Simulation summary

Q: What does GGA-PBEsol give for PbCaSb4O12 in P-31m, no. 162 (ε_[1-100] = -2%, uniaxial)?
A: The volume per atom is 13.9 A^3/atom.

Task: estimate the r²SCAN result for hexagonal-diamond Ge.
Answer: volume per atom 22.9 A^3/atom
As measured, Ge (Fd-3m) has a volume of 22.63 Å³/atom (diffraction).

Q: What does PET-MAD-S 1.6 (machine-learned potential) give for LaPdAl3 in I4mm?
A: The lowest Γ-point phonon frequency excluding acoustic modes (imaginary reported as negative) is 88.28 cm⁻¹.

Task: estimate the MACE-MPA-0 (machine-learned potential) result for Sc5Y2N7 in C2/m.
Answer: volume per atom 12.5 A^3/atom

Q: What does r2SCAN+D4 give for LaGaO3 in Imma, no. 74?
A: The volume per atom is 11.7 A^3/atom.
Experiment gives LaGaO3 (Pnma) a volume of 11.78 Å³/atom (diffraction).

Task: estimate the r²SCAN result for a sheet of MgI2.
Answer: electron affinity (EA) 2.50 eV

Q: What does GGA-PBE give for Ba2TiNbO6 in P4/mmm, no. 123 (in the Sr2TiNbO6 lattice) (remark: doubtful: the k-mesh, or the interpolation on it, may be too coarse)?
A: The D(E) averaged from about 0.2 eV below to about 0.2 eV above EF is 0.184 states/eV per atom.

Q: What does GGA-PBE give for Yb2SO in P4/mmm, no. 123 (-1% biaxial strain parallel to (001)) (remark: doubtful)?
A: The calculated band gap is 0.00 eV.

Task: estimate the r²SCAN result for ordered Si0.5Ge2.5N4 in Pm, no. 6 (-0.75% biaxial strain parallel to (010)) (remark: doubtful).
Answer: directionally averaged hole effective mass (harmonic mean) 1.669 m0

Q: What does rev-vdW-DF2 give for HfSi5C5Sn in P3m1, no. 156?
A: The ΔEf is -0.09 eV/atom.

Q: What does optB88-vdW give for In in R-3m, no. 166?
A: The D(E) averaged from about 0.4 eV below to about 0.4 eV above EF is 0.467 states/eV per atom.

Task: estimate the r²SCAN result for LiV2Bi3O8 in Cm, no. 8.
Answer: maximum spin magnetic moment on a single atom 2.550 μ_B

Q: What does SevenNet-0 (machine-learned potential) give for Nb2Mo2CN3 in P2/m, no. 10 (uniaxial [010] strain of +2%, laterally clamped)?
A: The E(ε) − E(0) is 3.694 meV atom⁻¹ and the σ_uniaxial (tensile > 0) is 5.503 GPa.

Task: estimate the r²SCAN result for Ti3TaO8 in P2/m, no. 10.
Answer: maximum spin magnetic moment on a single atom 0.281 μ_B

Q: What does GGA-PBEsol give for ZnGaAlO4 in R3m, no. 160 (strained +2.25% in shear between [11-20] and [1-100])?
A: The mean nearest-neighbour distance is 1.920 angstrom, the shortest Ga–neighbor distance in the first coordination shell is 1.804 angstrom and the longest Ga bond length in the first coordination shell is 2.051 angstrom.

Q: What does HSE give for a free-standing 2D crystal of CdBi2SnS6?
A: The calculated Eg (direct) is 1.899 eV.

Q: What does GGA-PBEsol give for TiMoN2 in P-6m2 (+2.4% uniaxial strain along [1-100])?
A: The D(E) averaged from about 0.2 eV below to about 0.2 eV above EF is 0.619 states/eV per atom and the mean Fermi velocity ⟨vF⟩ is 2.678 10⁵ m/s.

Q: What does HSE give for HfZr2TiO8 in I-42m, no. 121?
A: The calculated Eg (direct) is 5.246 eV.

Q: What does PET-OMat-S (machine-learned potential) give for MnCoNi6 in P4/mmm, no. 123?
A: The lowest Γ-point phonon frequency excluding acoustic modes (imaginary reported as negative) is 151.9 cm⁻¹.

Task: estimate the Tersoff (force field) result for SiO2 in Cmcm, no. 63.
Answer: volume per atom 19.7 A^3/atom
In the lab, SiO2 (P3221) shows a volume of 12.58 Å³/atom (298 K, diffraction).

Task: estimate the GGA-PBEsol result for ordered W0.5Mo0.5O3 in P4mm, no. 99 (-1% biaxial strain parallel to (001)) (remark: doubtful).
Answer: shortest Mo–neighbor distance in the first coordination shell 1.697 angstrom

Task: estimate the LDA+SOC result for ZrTe2 in P-3m1, no. 164 (under biaxial strain of +2% in the (0001) plane, other dimensions fixed).
Answer: D(E) averaged from about 0.2 eV below to about 0.2 eV above EF 0.334 states/eV per atom and mean Fermi velocity ⟨vF⟩ 4.715 10⁵ m/s

Q: What does GFN1-xTB (tight binding) give for CuAu-ordered In0.5Ga0.5P (ε_[110] = +0.75%, uniaxial)?
A: The volume per atom is 24.1 A^3/atom.

Q: What does GGA-PBEsol give for a free-standing 2D crystal of GeSb2SeTe3 (uniaxial ε = -0.5% along the shortest lattice translation) (remark: doubtful: the gap is so narrow that the bands may be inverted)?
A: The CBM effective mass is 0.10 m0.

Q: What does GGA-PBEsol give for HfSnO4 in P-4m2, no. 115?
A: The calculated band gap is 1.70 eV.

Task: estimate the PET-OMat-S (machine-learned potential) result for ordered Sc0.5Ga0.5N in P4/mmm, no. 123 (in the ScInN2 lattice).
Answer: polycrystalline shear modulus in the Voigt-Reuss-Hill approximation 85.69 GPa, VRH Young's modulus 202.2 GPa, c11 280.0 GPa, c12 -37.88 GPa, c13 80.23 GPa and c33 143.7 GPa

Task: estimate the GGA-PBEsol result for ordered Sn0.5Si0.5O2 in C2221, no. 20 (+1% biaxial strain parallel to (001)).
Answer: volume per atom 16.4 A^3/atom

Task: estimate the GGA-PBE result for ZrSb2 in Fddd, no. 70 (-2.25% biaxial strain parallel to (100)).
Answer: a 5.741 angstrom, b-axis lattice constant 9.181 angstrom, lattice parameter c 10.44 angstrom, density 8.084 g/cc, mean nearest-neighbour distance 3.034 angstrom and shortest Sb–neighbor distance in the first coordination shell 3.034 angstrom

Task: estimate the GGA-PBE result for Ir.
Answer: volume per atom 14.4 A^3/atom
Experimentally, it has a volume of 14.15 Å³/atom (diffraction).

Q: What does PBE+D3(BJ) give for TaMoSe4 in P-6m2, no. 187 (-1.5% biaxial strain parallel to (0001))?
A: The D(E) averaged from about 0.2 eV below to about 0.2 eV above EF is 0.438 states/eV per atom, the E(ε) − E(0) is 6.632 meV atom⁻¹ and the mean in-plane normal stress in the tension-positive convention is -3.370 GPa.

Task: estimate the PET-OMat-S (machine-learned potential) result for Ta2NbN3 in P63/mmc, no. 194.
Answer: volume per atom 11.0 A^3/atom

Task: estimate the DFT-LDA result for V2OSeI2 in P4mm, no. 99.
Answer: magnetic moment 0.47 μB/atom